Calculated properties

When La2Sc3N5 (Immm) is calculated with PET-OMAD-S (machine-learned potential) (remark: without LO-TO splitting), the highest-frequency Γ mode without LO–TO splitting is 586 cm⁻¹. We ran PBE on NbP (I4_1md) (external pressure of 4 GPa) (remark: without LO-TO splitting) and found that its highest-frequency Γ mode without LO–TO splitting is 392 cm⁻¹. As measured, NbP (I41md) at ambient pressure has a highest zone-centre phonon of 391 cm⁻¹ (single crystal, Raman at room temperature). When CdHgTe2 (P3m1) is calculated with r2SCAN (remark: without LO-TO splitting), the highest-frequency Γ mode without LO–TO splitting is 139 cm⁻¹. We ran SevenNet-0 (machine-learned potential) on Sn4CdSTe4 (R3m) (remark: without LO-TO splitting) and found that its highest-frequency Γ mode without LO–TO splitting is 176 cm⁻¹. We ran PBEsol on L21 Ru2FeSi (remark: without LO-TO splitting) and found that its highest-frequency Γ mode without LO–TO splitting is 306 cm⁻¹. When ZnTe (F-43m) (+1.6% (001) biaxial strain) is calculated with PBEsol (remark: without LO-TO splitting), the highest-frequency Γ mode without LO–TO splitting is 177 cm⁻¹. Experimentally, unstrained ZnTe (F-43m) has a highest zone-centre phonon of 176.8 cm⁻¹ (inelastic neutron scattering at room temperature). When MgZn3O4 (P3m1) (-1% (0001) biaxial strain) is calculated with PBEsol (remark: without LO-TO splitting), the highest-frequency Γ mode without LO–TO splitting is 597 cm⁻¹. We ran r2SCAN+rVV10 on gray selenium (Se) ((0001)-plane biaxial strain: -3.6%, cell clamped out of plane) (remark: without LO-TO splitting) and found that its highest-frequency Γ mode without LO–TO splitting is 219 cm⁻¹. Experimentally, unstrained Se (trigonal, P3121) has a highest zone-centre phonon of 233 cm⁻¹ (vibrational spectroscopy). When Si2GeSn (P-4m2) (-1% (110) biaxial strain) is calculated with r2SCAN (remark: without LO-TO splitting), the highest-frequency Γ mode without LO–TO splitting is 387 cm⁻¹. We ran MACE-MPA-0 (machine-learned potential) on BaCaCu2Se4 (P4/mmm) (remark: without LO-TO splitting) and found that its highest-frequency Γ mode without LO–TO splitting is 199 cm⁻¹. We ran r2SCAN+D4 on CaBr2 (Pnnm) (at the lattice parameters of CaCl2) (remark: without LO-TO splitting) and found that its highest-frequency Γ mode without LO–TO splitting is 255 cm⁻¹. When Ba2LaSbO6 (R-3) (-1% (0001) biaxial strain) is calculated with PBE (remark: without LO-TO splitting), the highest-frequency Γ mode without LO–TO splitting is 684 cm⁻¹.